Computed values

compound  space group  system  theory  remark  result  experiment
tetragonal Mg₆InSn intermetallic  No. 123  -  HSE03  -  softest optical mode frequency at q = 0 (negative if unstable) 68.33 cm-1  -
LuClI2  P21/m  -  r2SCAN+D3(BJ)  doubtful  directionally averaged hole effective mass (harmonic mean) 2.089 m₀  -
LiPbSb  P4/nmm  -  DFT-PBEsol  -  softest optical mode frequency at q = 0 (negative if unstable) 24.45 cm-1; lattice thermal conductivity in the c direction at room temperature 0.903 W/m-K  -
monoclinic SrBaGeSe₄  No. 6  -  v2-sregTM  doubtful  electron band mass 0.41 m₀  -
trigonal Ga₂InAsSb₂  No. 156  under biaxial strain of -2.4% in the (0001) plane  DFT (LDA)  -  mean density of states in a window of roughly ±0.2 eV centred on EF 0.104 states/eV per atom; strain-induced change in total energy 11.99 meV per atom; average in-plane stress (tensile positive) -2.851 GPa  -
NiAs-type platinum monobismuthide  -  -  PET-OMat-S (machine-learned potential)  -  average volume per atom 23.8 A^3/atom  volume 22.13 Å³/atom (diffraction)
SrPt2Cu3  P6/mmm  on the lattice of SrPt2Au3  DFT-r2SCAN  -  mean density of states in a window of roughly ±0.2 eV centred on EF 0.375 states/eV per atom; isotropically averaged Drude plasma energy 4.950 eV; bare in-plane plasma frequency ωp,ab 4.354 eV; bare c-axis plasma frequency ωp,c 5.965 eV; orientationally averaged ρλ figure of merit 15.12 10⁻¹⁶ Ω m²; (ρλ)_ab 18.57 10⁻¹⁶ Ω m²  -
SrAg3Ga2  P6/mmm  -  DFT-PBEsol  -  average volume per atom 20.2 A^3/atom  -
monoclinic Ta₉Sn₂Pb intermetallic  No. 12  under biaxial strain of -2.4% in the (100) plane  DFT-PBEsol  -  first-shell Pb bond distance (max.) 3.039 angstrom  -
Ga2AlBAs4  P3m1  on the lattice of Ga2AlBP4  OFR2  -  calculated direct gap Eg,dir 0.244 eV  -
tetragonal Na₂SeI₄  No. 139  -  DFT-PBEsol  without LO-TO splitting  maximum zone-center phonon frequency (no LO-TO splitting) 163 cm-1  -
trigonal IrAg₂CuAl₄ intermetallic  No. 156  -  MS2  doubtful: it includes the strain energy of another functional's geometry  heat of formation -0.29 eV/atom  -